C12H8O14Sr2 (P-1): calculated and measured properties

Volume: calculated: r2SCAN+rVV10 10.74 Å³/atom | measured: 11.08 Å³/atom (295 K, diffraction)